r²SCAN predicts that the (110) surface of Hf2FeCu [Fm-3m] (6.7 Å film) has a theoretical band gap of 0.00 eV.
HSEsol gives BeZn3Se4 [I-42m] a theoretical band gap of 2.79 eV.
HSEsol predicts that the (101̄0) facet of Sr₂NiCu [P6₃/mmc, No. 194] (film 10.8 angstroms in thickness) has a theoretical band gap of 0.00 eV.
HISS gives the (100) surface of SrIr2Ge2 [I4/mmm] (8.4 Å film) a theoretical band gap of 0.00 eV.
HSE06 gives the (100) facet of BaPtSi₃ [I4mm, No. 107] (film 4.4 angstroms in thickness) a theoretical band gap of 0.00 eV. Experiment gives bulk BaPtSi3 (BaNiSn3 type, I4mm) a band gap of 0 eV (a metal, no gap).
HSE12 gives a (100) film of Pd2Au2Bi (about 14 Å thick (on the ordered crystal's own axes), with Pt for the outermost Au) a theoretical band gap of 0.00 eV.
HSE06 predicts that a film with its surfaces parallel to the (010) planes of Ce₂Ru₂Al (≈10-Å-thick layer) has a theoretical band gap of 0.00 eV.
PBEsol gives the (010) facet of Mg₃S₂Se [Immm, No. 71] (film 5.3 angstroms in thickness) a theoretical band gap of 2.50 eV.
PBEsol predicts that ZnAlSbTe [R3m, No. 160] has a theoretical band gap of 1.12 eV.
PBEsol+DMFT predicts that Co₃NiAg₂Al₁₅ [Cm, No. 8] has a theoretical band gap of 0.00 eV.
r²SCAN predicts that Fe₃Co₃Ni [I4mm, No. 107] has a theoretical band gap of 0.00 eV.
rVV10 predicts that NbVSe4 [C2/m] has a theoretical band gap of 0.00 eV.
PBEsol predicts that the (110) facet of TaRu₂In [Fm3̄m, No. 225] (film 6.7 angstroms in thickness) has a theoretical band gap of 0.00 eV.
PBEsol gives V₃Mo₂Ru [P4/mmm, No. 123] a theoretical band gap of 0.00 eV.
r²SCAN predicts that the (001) surface of Pd8AuSn2 [C2/m] (12.1 Å film) has a theoretical band gap of 0.00 eV.
HSE06@PBE predicts that ferruccite (sodium fluoborate) has a theoretical band gap of 10.58 eV.
HISS+SOC gives Mo2Se3Te [C2/m] a theoretical band gap of 1.30 eV. Experiment gives Mo2Se3Te (alloy, P63/mmc) an optical gap of 1.42 eV (1 layer, photoluminescence peak).
HSE06 gives the (001) facet of Sc₂NiCu₆ [C2/m, No. 12] (film 11.2 angstroms in thickness) a theoretical band gap of 0.00 eV.
HSE06 predicts that AgRa₂ReS₆ [Fm3̄m, No. 225] has a theoretical band gap of 0.00 eV.
HSE06 predicts that ZrPt₆Zn₅ [Cmmm, No. 65] has a theoretical band gap of 0.00 eV.
LDA predicts that the (001) surface of ScIrAl2 [Cmcm] (3.5 Å film) has a theoretical band gap of 0.00 eV.
BEEF-vdW gives a film with its surfaces parallel to the (100) planes of V₆Mo (approximately 9 Å thick, {332} in cubic notation, with niobium replacing the outermost vanadium) a theoretical band gap of 0.00 eV.
PBEsol+U gives K₂Li₃AgV₂O₈ [P4̄, No. 81] a theoretical band gap of 2.85 eV.
HSE06 predicts that the (110) facet of V₂Rh₃ [Immm, No. 71] (film 8.6 angstroms in thickness) has a theoretical band gap of 0.00 eV.
r2SCAN+rVV10 gives the (010) facet of Y₂IrNi [Amm2, No. 38] (film 5.8 angstroms in thickness) a theoretical band gap of 0.00 eV.
BLYP predicts that MgLa₂Y [P4mm, No. 99] has a theoretical band gap of 0.00 eV.
HSE06 predicts that the (010) facet of CuZnGaSe₃ [Cm, No. 8] (film 4.0 angstroms in thickness) has a theoretical band gap of 2.65 eV.
HSE12s predicts that the (101̄0) facet of Y₂Co₃Ge [P6₃/mmc, No. 194] (film 4.5 angstroms in thickness) has a theoretical band gap of 0.00 eV.
revPBE0 gives ScVAsPO₈ [Cm, No. 8] a theoretical band gap of 4.18 eV.
vdW-DF3-opt1 gives the (110) facet of MgRh₂Al [P4/mmm, No. 123] (film 10.6 angstroms in thickness) a theoretical band gap of 0.00 eV.
HSE06 predicts that the (112̄0) facet of Mg₂Ag₃In [P3̄m1, No. 164] (film 7.0 angstroms in thickness) has a theoretical band gap of 0.00 eV.
HSE06 predicts that the (110) facet of Ca₅Ag [P4/mmm, No. 123] (film 8.0 angstroms in thickness) has a theoretical band gap of 0.00 eV.